DFT-r2SCAN predicts that scheelite-type BaWO4 (space group I41/a) (+2% biaxial strain in the (001) plane) (remark: without LO-TO splitting) has an ω_max(Γ) of 931 cm-1. As measured, unstrained BaWO4 (scheelite, I41/a) has a highest zone-centre phonon of 926 cm⁻¹ (single crystal, 300 K, Raman scattering).
DFT-r2SCAN predicts that Nb2VZrN4 (space group Pmm2) (on the lattice of ZrTaNb2N4) has a dimensionless electron–phonon coupling λ_el-ph of 0.734 and an average distance an electron travels between collisions at 300 K of 2.147 nm.
PET-OMAD-S (machine-learned potential) gives CoLaBN (space group P4/nmm) an atomic volume of 12.5 Å³ per atom.
DFT-PBEsol predicts that gallium(III) telluride (Ga2Te3) (space group I4_1md) has an atomic volume of 34.4 Å³ per atom.